Calculated properties

CoPt3 (space group Pm-3m), [110]–[001] shear strain: +3.6%; TPSS; magnetic moment: 0.72 Bohr magnetons per atom [experimental value: unstrained Co0.25Pt0.75 (Pm-3m): saturation moment per atom = 0.61 μB]
Co3N (space group P-6m2); WC; magnetic moment: 0.92 Bohr magnetons per atom
Cu2MoBr6 (space group R-3), (0001)-plane biaxial strain: -2.4%; HSE06+D3(BJ); magnetic moment: 0.22 Bohr magnetons per atom
MoPd6Al (space group P4/mmm); rev-vdW-DF2; magnetic moment: 0.09 Bohr magnetons per atom
TiWCrC3 (space group P3m1), on the lattice of TiWTaC3; r²SCAN; magnetic moment: 0.39 Bohr magnetons per atom
Pd2CoAu (space group P4/mmm); PBEsol+SOC; magnetic moment: 0.64 Bohr magnetons per atom
ZrVNi2Ge4 (space group P4mm), on the lattice of ZrTiNi2Ge4; LDA; magnetic moment: 0.00 Bohr magnetons per atom
GdGa3O6 (space group R3), uniaxially strained by +1.2% along [0001]; PBEsol; magnetic moment: 0.70 Bohr magnetons per atom
CrCu3As2 (space group P-4m2); PBEsol; magnetic moment: 0.28 Bohr magnetons per atom
ZnRh2 (space group Fd-3m), lattice parameters set to MgRh2 values; PBEsol (remark: doubtful); magnetic moment: 0.00 Bohr magnetons per atom
CoNi3Fe2 (space group P2/m); HSE06 (remark: doubtful: the cell isn't fully relaxed); magnetic moment: 1.77 Bohr magnetons per atom
TiMn2Ga (space group Fm-3m), lattice parameters set to WMn2Ga values; PBEsol; magnetic moment: 0.73 Bohr magnetons per atom
Co2RuSi2 (space group I4/mmm), (001)-plane biaxial strain: +2%; PBEsol; magnetic moment: 0.18 Bohr magnetons per atom
Zr2Co2Ag (space group Immm), (001)-plane biaxial strain: +1.5%; TM; magnetic moment: 0.17 Bohr magnetons per atom
ZrNb2ReS8 (space group P3m1), (0001)-plane biaxial strain: -1.6%; LDA (remark: doubtful); magnetic moment: 0.00 Bohr magnetons per atom
vanadium monoselenide (space group P6_3/mmc), uniaxially strained by +1% along [0001]; r²SCAN (remark: not the ground state); magnetic moment: 1.50 Bohr magnetons per atom
Mn2OsSi (space group F-43m); r²SCAN (remark: not the ground state; doubtful: the run may have ended in a false, metastable or unconverged electronic or spin state); magnetic moment: 1.88 Bohr magnetons per atom
antiperovskite Mn3HgN (space group Pm-3m); MS2 (remark: not the ground state); magnetic moment: 2.06 Bohr magnetons per atom
CuAu-I-type MnPd, uniaxial strain ∥ [001]: +3%, transverse dimensions constant; r2SCAN+SOC; magnetic moment: 0.00 Bohr magnetons per atom
PdNi8 (space group I4/mmm); PBEsol; magnetic moment: 0.62 Bohr magnetons per atom
Ge2MnSe4 (space group R-3m), at 1 gigapascals; r2SCAN+rVV10; magnetic moment: 0.52 Bohr magnetons per atom
NaRuPb2O6 (space group R3); PBEsol; magnetic moment: 0.10 Bohr magnetons per atom
MnCoNiCd (space group F-43m); LDA; magnetic moment: 1.05 Bohr magnetons per atom
PdPt5Fe2 (space group I4/mmm); WC (remark: not the ground state); magnetic moment: 1.07 Bohr magnetons per atom
Mn2GeSiAs4 (space group I-4); BEEF-vdW (remark: not the ground state); magnetic moment: 1.21 Bohr magnetons per atom
Fe3Al2Si (space group P-3m1); r2SCAN+SOC; magnetic moment: 0.18 Bohr magnetons per atom
D019 Fe3Ga, (10-10)-plane biaxial strain: +1.6%; r²SCAN; magnetic moment: 1.90 Bohr magnetons per atom
Ti2VCN2 (space group Cm); r²SCAN; magnetic moment: 0.23 Bohr magnetons per atom
MnFeCoSi (space group F-43m); BLYP; magnetic moment: 1.00 Bohr magnetons per atom [experimental value: saturation moment per atom = 0.8825 μB (single crystal, 50 K, magnetometry)]
CaMnAs (space group P4/nmm); rVV10; magnetic moment: 0.70 Bohr magnetons per atom
Sr2CrNbO6 (space group C2/m), uniaxially strained by +3% along [010]; HSE06 (remark: not the ground state); magnetic moment: 0.30 Bohr magnetons per atom
NiSnF6 (space group R-3), at 5 gigapascals; HSE06; magnetic moment: 0.25 Bohr magnetons per atom